Simulation summary

Compound & Space group & Case & Method & Remark & Result & lab value \\
\hline
rock-salt holmium arsenide & - & (110)-plane biaxial strain: +3%, cell clamped out of plane & DFT (PBE) & not the ground state & theoretical band gap 0.0 eV & - \\
Cr$_3$B$_4$ (chromium boride) & Immm & under biaxial strain of +2% in the (001) plane & PET-MAD-S 1.6 (machine-learned potential) & - & volume 8 A^3/atom & unstrained Cr3B4 (Immm): volume = 8.20 Å³/atom (diffraction) \\
CSi7 & R3m & - & DFT (PBE) & - & theoretical density 2.416 g cm⁻³; mean nearest-neighbour distance 2.193 Å; lattice parameter a 3.688 Å; lattice parameter c 36.51 Å; mean bond length between the C site and its 4 nearest neighbours 2.131 Å & - \\
InGa2P3 & P3m1 & - & DFT (PBEsol) & - & theoretical minimum vertical band gap 0.709 eV & - \\